K2TlInSb2 (Cm) by DFT-LDA (remark: without LO-TO splitting) → highest Γ-point phonon frequency 155 cm-1
SrSb4O6Br2 (I4/mmm), -1.5% biaxial strain in the (001) plane by rVV10 → calculated band gap E$_g$ 0.00 eV
I$_2$SeSr$_2$ (P$\bar{3}$m1), cell parameters taken from Sr$_2$TeI$_2$ by PBEsol+D3(BJ) → calculated band gap E$_g$ 2.94 eV
Cu$_3$Nb (Pm$\bar{3}$m) by DFT (PBEsol) → lowest zone-center optical phonon frequency (negative if imaginary) 91.19 cm-1
GePdY$_2$ (P2$_1$/m) by OFR2 (remark: doubtful: it includes the strain energy of another functional's geometry) → E$_{form}$ -0.95 eV/atom
PdS6Br2 (P-1), +1% uniaxial strain along [001] by r2SCAN+rVV10 → m$_e$* 1.23 m_0
Ru3GaGe2 (P6/mmm), P6/mmm order with 60% unlike pairs by DFT (PBEsol) → volume per atom 16.4 Å³ per atom
C$_{10}$H$_6$Cl$_2$N$_2$S$_2$ (P$\bar{1}$) by DFT-LDA → m$_e$* 1.05 m_0
carbon disulfide (Pnma) by TASK → calculated smallest direct gap 4.197 eV
Al$_3$AsInP$_2$Sb (Cm), (100) in-plane biaxial strain of +2% by HSE06 hybrid DFT → m$_e$* 0.16 m_0
Ni$_6$PdSn$_4$ (P3m1) by DFT (PBEsol) → volume per atom 14.8 Å³ per atom
Bi2AsSeCl (I-4m2), at 1 GPa by DFT (PBEsol) → DOS within ~0.2 eV of E$_F$ 0.125 states/eV per atom
NiGe (P63/mmc) by r2SCAN meta-GGA → optical reflectivity at a wavelength of 589 nm 54.89 %, refractive index n (λ = 589 nm) 2.677, imaginary refractive index (589 nm) 3.196, refractive index n (λ = 193 nm) 1.378, imaginary refractive index (193 nm) 2.158
IrPtNiGa (P4/nmm) by mBEEF → DOS within ~0.2 eV of E$_F$ 0.706 states/eV per atom, DOS spin polarization near E$_F$ -45.76 %, max. atomic spin moment m$_s$ 0.979 μ_B
PtTa$_2$Te$_6$ (C2/m), P = 2 GPa by r2SCAN+rVV10 → DOS within ~0.2 eV of E$_F$ 0.392 states/eV per atom
C6H11Cl3O2 (P21/c), at 1 GPa by HSE06+D3 → calculated smallest direct gap 7.475 eV
CCr$_2$N$_2$Ta (P3m1) by PET-OMat-S (machine-learned potential) → lowest zone-center optical phonon frequency (negative if imaginary) 168.3 cm-1
CoFe (Pnma) by r2SCAN meta-GGA → magnetic moment per atom 2.31 μB per atom; vs lab value: CoFe (ordered CsCl type, Pm-3m): saturation moment per atom = 2.5 μB (298 K, atomically ordered, approximate value)
Ga$_8$P$_7$Sb (I$\bar{4}$2m), (001) in-plane biaxial strain of -1.6% by HSE06 hybrid DFT → volume per atom 20.9 Å³ per atom
hcp cobalt (P6$_3$/mmc), uniaxial strain ∥ [1$\bar{1}$00]: -2.4%, transverse dimensions constant by PBEsol+DMFT → maximum long-time d-shell magnetic moment in the paramagnetic phase 0.585 μ_B, maximum instantaneous local moment of a d shell 1.563 μ_B, effective mass enhancement 1.917
CoGa$_2$MgRh$_4$ (P4/mmm), strained +1.2% in shear between [001] and [110] by DFT (PBEsol) → mean nearest-neighbour distance 2.568 Å, d$_{min}$(Rh–first shell) 2.553 Å, distance from rhodium to the furthest atom in its first coordination sphere 3.107 Å
MoO$_6$Sr$_3$ (P2$_1$/c), P = 2 GPa by r2SCAN meta-GGA → distance from oxygen to the furthest atom in its first coordination sphere 1.939 Å, relative volume change -1.633 %
AuMgZr (P$\bar{6}$2m) by DFT-LDA → volume per atom 18.9 Å³ per atom
Ta2W5 (C2/m), +3% biaxial strain in the (001) plane by EAM (force field) → volume per atom 17.0 Å³ per atom
monoclinic barium bismuthate (C2/m) by DFT (PBEsol) → a-axis lattice constant 10.59 Å, unit-cell parameter b 6.126 Å, c 6.188 Å, theoretical density 7.992 g/cm^3, mean nearest-neighbour distance 2.257 Å, cell angle beta (conventional cell) 125.3 deg; vs lab value: a = 6.182, b = 6.136, c = 8.663 Å (monoclinic distorted perovskite, ceramic, 300 K, X-ray powder diffraction, on the paper's own axes); BaBiO3 (orthorhombic): density = 7.88 g/cm³
fluorosilane (P2$_1$/c), strained +1.5% in shear between [001] and [010] by r2SCAN+D4 (remark: doubtful) → harmonic mean of the directional hole effective masses 2.441 m_0
Ni2SnCuIn2 (P3m1) by PBEsol+DMFT → maximum long-time d-shell magnetic moment in the paramagnetic phase 0.059 μ_B, maximum instantaneous local moment of a d shell 0.960 μ_B, effective mass enhancement 1.211
Sn$_3$Tl$_5$ (P4/mmm) by TM → DOS within ~0.2 eV of E$_F$ 0.488 states/eV per atom
Cr$_2$Mo$_3$ (P4/mmm) by PET-OMat-S (machine-learned potential) → volume per atom 14.2 Å³ per atom
As$_3$Cd$_2$CsMg$_2$ (Pmmm) by HSE06 hybrid DFT → calculated smallest direct gap 1.316 eV, isotropic shear modulus μ (Hill approximation) 17.05 GPa, VRH Young's modulus 42.62 GPa, energy relative to the P$\bar{4}$m2 phase -0.09 meV per atom, VRH Poisson's ratio 0.250, longitudinal sound speed in the polycrystalline material 3.286 km/s
TaV2S3Se3 (Cm) by r2SCAN+D3(BJ) (remark: doubtful: it includes the strain energy of another functional's geometry) → E$_{form}$ -1.02 eV/atom
C4MnNS5 (C2/c), at 4 GPa by DFT-LDA → calculated smallest direct gap 1.024 eV